Formula	Symmetry	Case	Theory	Remark	Result	experiment
tetragonal NaLiPo	P4/nmm	Cd_Li, 1 in 8	TM	-	calculated widest gap near the Fermi level 0.719 eV; calculated gap between filled and empty levels 0.000 eV	-
Cd5HgTe6	P1	Bi substituting for Cd (site 4 of 5), 1 in 10	DFT-HSE06	doubtful: this method may have relaxed the cell to another structure than the given one	calculated widest gap near the Fermi level 0.924 eV	-
Zr2N2O	I4/mmm	neutral Zr interstitial, 25-atom cell	DFT-PBEsol	doubtful: the moment doesn't fit the electron count, so bands are partly filled on this k-mesh	calculated widest gap near the Fermi level 1.240 eV; calculated gap between filled and empty levels 0.000 eV	-
monoclinic calcium aluminum silicon nitride	P21	V_Si×, 36-atom cell	GW (G0W0 from r²SCAN)	-	calculated widest gap near the Fermi level 2.418 eV; calculated gap between filled and empty levels 1.385 eV	undoped CaAlSiN3 (orthorhombic, Cmc21): band gap = 4.91 eV
trigonal SrBi2O6	P-31m	vanadium-for-Bi substitution, 1 in 6	DFT-PBEsol	-	calculated widest gap near the Fermi level 1.326 eV; calculated gap between filled and empty levels 1.326 eV	undoped SrBi2O6 (P-31m): optical gap = 2.0 eV (diffuse reflectance)
W4MoS10	R3m	neutral W vacancy (site 4 of 4), 45-atom cell	HSE06+D3(BJ)	-	calculated widest gap near the Fermi level 0.423 eV; calculated gap between filled and empty levels 0.423 eV	-
monoclinic Ge4STe3	Cm	I_Te (site 1 of 4), 1 in 12	DFT-HSE06	-	calculated widest gap near the Fermi level 0.426 eV; calculated gap between filled and empty levels 0.000 eV	-
zinc-blende GaN	F-43m	-	DFT-HSE06	-	calculated widest gap near the Fermi level 3.008 eV; calculated gap between filled and empty levels 3.008 eV	band gap = 3.28 eV
monoclinic KGeF2Cl	P21/m	-	DFT (LDA)	-	calculated widest gap near the Fermi level 3.558 eV; calculated gap between filled and empty levels 3.558 eV	-
monoclinic MgCd2ZnSe4	Pm	V_Se× (next to 1 Cd, 1 Mg and 2 Zn), 32-atom cell	DFT-HSE06	-	calculated widest gap near the Fermi level 1.874 eV; calculated gap between filled and empty levels 1.874 eV	-
orthorhombic InBiTe	Pnma	Sb_Te, 25% Sb	r²SCAN+D4	-	calculated widest gap near the Fermi level 0.643 eV; calculated gap between filled and empty levels 0.000 eV	-
monoclinic Hg3Zn5S8	Pm	Hg_Zn× (site 2 of 5), 32-atom cell	DD-RSH-CAM	-	calculated widest gap near the Fermi level 2.197 eV; calculated gap between filled and empty levels 2.197 eV	-
rhombohedral Bi2Se3	R-3m	Sr substituting for Bi, 1 in 14	DFT (LDA)	-	calculated widest gap near the Fermi level 0.498 eV; calculated gap between filled and empty levels 0.000 eV	undoped Bi2Se3 (trigonal layered, R-3m): band gap = 0.2 eV (optical measurement)
rhombohedral Sc2TiVO6	R3	Hf_Sc (site 2 of 2), 12.5% Hf	LDA+U	not the ground state	calculated widest gap near the Fermi level 0.693 eV; calculated gap between filled and empty levels 0.000 eV	-
trigonal InSiTe3	P-31m	-	GW (G0W0 from r²SCAN)	-	calculated widest gap near the Fermi level 0.903 eV; calculated gap between filled and empty levels 0.903 eV	-
K2Pb2Ge2O7	P-3	neutral O vacancy (4-fold site), 26-atom cell	DFT-r2SCAN	-	calculated widest gap near the Fermi level 2.283 eV; calculated gap between filled and empty levels 2.283 eV	-